Compound  Symmetry  Case  experiment  Method  Remark  Result
Al$_{5}$Cu  P2/m  -  -  PBEsol  -  calculated band gap E$_{g}$ 0.0 eV
Ga3AlPN3  Pm  -0.8% uniaxial strain along [100]  -  r2SCAN  -  total energy per atom referenced to zero strain 0.776 meV per atom; uniaxial tensile stress (negative in compression) -2.374 GPa
AgAu$_{2}$Ga  I4/mmm  -  -  PBEsol  -  lowest zone-center optical phonon frequency (negative if imaginary) 49.53 1/cm
NiO$_{3}$Pb  R$\bar{3}$  -  -  PBEsol  -  G$_{VRH}$ 21.52 GPa; VRH Young's modulus 52.74 GPa; elastic stiffness coefficient c$_{11}$ 146.4 GPa; elastic stiffness coefficient c$_{12}$ 50.75 GPa; elastic stiffness coefficient c$_{13}$ 13.48 GPa
PdTa$_{5}$  Cmmm  -  -  MACE-MPA-0 (machine-learned potential)  -  lowest zone-center optical phonon frequency (negative if imaginary) 74.19 1/cm
Fe$_{3}$Ni$_{2}$Pt  P3m1  -  -  EAM (force field)  -  bulk modulus B$_{0}$ 150 GPa
Ti3TaSn2  P-3m1  -  -  r2SCAN+SOC  -  mean atomic volume 18 Å³ per atom
ClF$_{2}$Li$_{3}$  P$\bar{3}$m1  -  -  WC  -  bulk modulus B$_{0}$ 48 GPa
Sc2S  P4/nmm  -0.75% biaxial strain in the (100) plane  -  HSE06  -  mean atomic volume 20 Å³ per atom
Cu$_{5}$Ta  P4/mmm  -  -  PBEsol  -  electronic density of states near the Fermi level (within about 0.2 eV) 0.494 states/eV per atom; ħω_p (directional average) 6.418 eV; Drude plasma frequency for light polarized in the basal plane 6.987 eV; c-axis unscreened plasma energy 5.094 eV; direction-averaged ρλ 7.817 10⁻¹⁶ Ω m²; ab-plane ρ × λ 6.599 10⁻¹⁶ Ω m²
As$_{3}$Ga$_{3}$InN  Pm  ε$_{biax}$ = +1% in the (010) plane  -  r2SCAN+D3(BJ)  -  mean atomic volume 21 Å³ per atom
CsHF  C2/m  +1.5% uniaxial strain along [100], other dimensions held  -  CAM-B3LYP  -  calculated band gap E$_{g}$ 10.3 eV
CdInSbSe  R3m  -  -  PET-OMAD-S (machine-learned potential)  -  E$_{form}$ -0.3 eV per atom
I$_{6}$Na$_{2}$Ru  R$\bar{3}$  -  -  HISS  -  maximum site-projected spin moment 1.954 Bohr magnetons
ordered In$_{0.5}$Ga$_{0.5}$SbSeTe$_{2}$  Pm  -  -  vdW-DF3-opt1  doubtful: it includes the strain energy of another functional's geometry  formation energy referenced to the R3m phases of InSbSeTe$_{2}$ and GaSbSeTe$_{2}$ 7.682 meV per atom
CsInTe$_{2}$  I$\bar{4}$m2  -  CsInTe2 (C2/c): volume = 42.56 Å³/atom (293 K, diffraction)  WC  -  mean atomic volume 39 Å³ per atom
AsB$_{2}$Bi$_{3}$Ga$_{2}$  C2  -  -  HSE06  -  electronic density of states near the Fermi level (within about 0.4 eV) 0.016 states/eV per atom; formation energy referenced to the I$\bar{4}$2m phases of Ga$_{4}$AsBi$_{3}$ and B$_{4}$AsBi$_{3}$ 73.16 meV per atom
4H-SiC  P63mc  at 10 GPa  SiC (cubic, F-43m) at ambient pressure: smallest direct gap = 6.0 eV (300 K)  HSE12s  -  calculated smallest valence-to-conduction band gap at the same k-point 4.480 eV
ordered Mg$_{0.6}$Cd$_{0.4}$O  Immm  -  -  HSE06+BSE  -  index of refraction at 589 nm (excitons included) 2.103
RhPdZnGa  F-43m  -  -  r2SCAN  -  density 10.43 g/cm³; ⟨d$_{NN}$⟩ 2.611 angstrom; cell length a 6.031 angstrom; average distance from the Rh site to its 8 nearest neighbors 2.611 angstrom
beta-molybdenum digermanide  -  applied [001]–[100] shear of +1.5%  unstrained MoGe2 (phase not stated): band gap = 0 eV (metallic, no gap)  r2SCAN+D3(BJ)-ATM  -  calculated band gap E$_{g}$ 0.0 eV
ordered BeSiP$_{0.5}$As$_{1.5}$  C2  -  -  PBEsol  doubtful  relative permittivity ε$_{r}$ (electronic contribution, averaged over directions) 10.65; directionally averaged long-wavelength refractive index 3.264
SrHfN2  P4/nmm  on the lattice of BaHfN2  -  HSE06  -  calculated smallest valence-to-conduction band gap at the same k-point 2.674 eV
Heusler AlCo$_{2}$Nb  Fm$\bar{3}$m  ε$_{biax}$ = +1.6% in the (001) plane  -  BEEF-vdW  -  lowest zone-center optical phonon frequency (negative if imaginary) 202.2 1/cm